{"formula": "rubidium chromium fluoride Rb2CrF5", "sg": "P4/mmm, tetragonal", "case": "+1.5% biaxial strain in the (001) plane", "xc": "r²SCAN+rVV10", "maximum local spin moment [μ_B]": 2.525}
{"formula": "V-W-Rh compound VWRh6", "sg": "P4/mmm, tetragonal", "xc": "PBEsol", "intrinsic resistivity at 300 K [μΩ cm]": 10.8}
{"formula": "RbMgAsCl6", "sg": "P312", "xc": "r²SCAN+rVV10", "average volume per atom [Å^3/atom]": 29.1}
{"formula": "Ta-Mo compound Ta3Mo5", "sg": "Fmmm, orthorhombic", "xc": "BEEF-vdW", "average volume per atom [Å^3/atom]": 16.7}
{"formula": "ScLuS2F2", "sg": "Imma, orthorhombic", "xc": "SevenNet-0+D3(BJ) (machine-learned potential)", "formation enthalpy [eV/atom]": -2.97}
{"formula": "Sc2C (discandium carbide)", "sg": "R-3m, rhombohedral", "xc": "HISS", "average volume per atom [Å^3/atom]": 17.5}
{"formula": "w-boron arsenide", "case": "at 12 GPa", "xc": "PBEsol", "remark": "without LO-TO splitting", "maximum zone-center phonon frequency (no LO-TO splitting) [cm⁻¹]": 765, "experimental value": "BAs (zinc blende, F-43m) at ambient pressure: highest zone-centre phonon = 698 cm⁻¹ (single crystal, 294 K, Raman spectroscopy)"}
{"formula": "Pd4S", "sg": "P-421c", "case": "+2% uniaxial strain along [110]", "xc": "r2SCAN", "average volume per atom [Å^3/atom]": 15.0}
{"formula": "Ga3CuP2Te2", "sg": "P-4m2, tetragonal", "xc": "TASK", "remark": "doubtful", "conduction-band effective mass [mₑ]": 0.26}
{"formula": "Cu2TeI5Br", "sg": "P1, triclinic", "xc": "r²SCAN+D3(BJ)", "max. Γ phonon freq. (computed cell) [cm⁻¹]": 200.2, "mixing enthalpy with respect to R-3 Cu2TeBr6 and R-3 Cu2TeI6 [meV atom⁻¹]": 3.030}
{"formula": "cobalt iridium germanide CoIrGe2", "sg": "Pmc21, orthorhombic", "xc": "PBEsol", "remark": "without LO-TO splitting", "maximum zone-center phonon frequency (no LO-TO splitting) [cm⁻¹]": 295}
{"formula": "Mn-Ir-Pt-Al compound MnIrPtAl", "sg": "F-43m, cubic", "xc": "r2SCAN", "theoretical band gap E_g [eV]": 0.00}
{"formula": "KCuCl2", "sg": "I-42d", "xc": "PBEsol", "K_0 [GPa]": 24}
{"formula": "Al2In3P4N", "sg": "R3m, rhombohedral", "xc": "r2SCAN", "density [g/cc]": 4.154, "⟨d_NN⟩ [Å]": 2.319, "lattice parameter a [Å]": 3.921, "lattice parameter c [Å]": 48.30, "avg. NN distance at the N site (4 neighbors) [Å]": 2.203}
{"formula": "AuSiAs", "sg": "R3m, rhombohedral", "xc": "optB88-vdW", "harmonic average of the effective mass of holes over crystal directions [mₑ]": 0.265, "modulus of rigidity (Hill average) [GPa]": 31.15, "modulus of elasticity (Hill average) [GPa]": 80.30, "C11 [GPa]": 98.75, "C12 [GPa]": 20.78}
{"formula": "BiCaO2Cl", "sg": "Cmcm, orthorhombic", "xc": "HSE06+BSE", "binding energy of the first direct exciton [eV]": 0.794, "BSE refractive index at 589 nm": 2.192}
{"formula": "Al6P3As2Sb", "sg": "P3m1, trigonal", "xc": "SCAN0", "theoretical direct band gap [eV]": 2.090}
{"formula": "cadmium zinc oxide CdZn3O4", "sg": "R3m, rhombohedral", "xc": "PET-MAD-S 1.6 (machine-learned potential)", "average volume per atom [Å^3/atom]": 12.8}
{"formula": "lutetium nitride Lu5N4", "sg": "R-3m, rhombohedral", "xc": "r²SCAN+D3(BJ)", "minimum optical phonon frequency ω_min at the Γ point (imaginary modes negative) [cm⁻¹]": 49.90}
{"formula": "Al3InN2As2", "sg": "P3m1, trigonal", "case": "at 10 GPa", "xc": "vdW-DF3-opt1", "DOS near E_F (about ±0.2 eV) [states/eV per atom]": 0.086}
{"formula": "sodium lithium magnesium telluride NaLiMgTe2", "sg": "P3m1, trigonal", "xc": "r2SCAN", "conduction-band effective mass [mₑ]": 0.21}
{"formula": "CdAlGaSe2Te2", "sg": "C2", "xc": "r2SCAN", "conduction-band effective mass [mₑ]": 0.19}
{"formula": "Mg-Pd-Ag-Au compound Mg3Pd6Ag2Au", "sg": "C2/m, monoclinic", "xc": "PBEsol", "DOS near E_F (about ±0.4 eV) [states/eV per atom]": 0.423, "modulus of rigidity (Hill average) [GPa]": 49.53, "modulus of elasticity (Hill average) [GPa]": 132.7, "max. Γ phonon freq. (computed cell) [cm⁻¹]": 253.4, "mixing enthalpy with respect to P4/mmm MgPd2Ag and P4/mmm MgPd2Au [meV atom⁻¹]": -1.140, "Hill-averaged Poisson ratio": 0.340}
{"formula": "PdRb2OSe", "sg": "Imm2, orthorhombic", "case": "+1.8% shear strain between [010] and [001]", "xc": "HSE06", "minimum optical phonon frequency ω_min at the Γ point (imaginary modes negative) [cm⁻¹]": 46.34}